Within HSE06, a tin substitutional on antimony in marcasite-type CrSb2 (on 1 of 16 sublattice sites) (remark: not the ground state) is found to have a net spin moment of the cell of 25.76 μB and a largest spin moment on one atom of 3.405 μB.
a (010)-oriented Mg2Cd3SeTe4 surface in Cm (9.2 Å thick film) was studied in PBE, where its surface energy equals 0.25 J/m².
a (11-20)-oriented α-NaFeO2-type KBiS2 surface (6.1 Å thick film) was studied in PBEsol, where its theoretical smallest direct gap equals 0.832 eV. As measured, bulk KBiS2 (alloy, Fm-3m) has a band gap of 1.23 eV (diffuse reflectance).
a (100)-oriented t-ZrO2 surface (7.2 Å thick film) was studied in LDA, where its electron affinity equals 2.82 eV. In experiments on ZrO2 (phase not stated), the electron affinity is 2.4 eV.
a (110)-oriented rock-salt HfN surface (12.8 Å thick film) was studied in PBE, where its density of states within about 0.2 eV of the Fermi level equals 0.491 states/eV per atom.
An indium substitutional on vanadium (next to 3 Se and 3 Te) in V2S2SeTe in P3m1 (In doping level: 25%) was studied in r2SCAN, where its density of states within about 0.4 eV of the Fermi level equals 0.435 states/eV per atom, its spin polarisation near the Fermi level equals -15.81 %, its net spin moment of the cell equals 2.685 μB and its largest spin moment on one atom equals 0.933 μB.
A sheet of ordered In0.5Ga0.5Se in P-3m1 (3L) was studied in HSE06@PBE, where its theoretical band gap equals 1.46 eV.
The (010) surface plane of mohite (Cu2SnS3) (5.7 Å thick film) was studied in PET-MAD-S 1.6 (machine-learned potential), where its surface energy equals 0.50 J/m².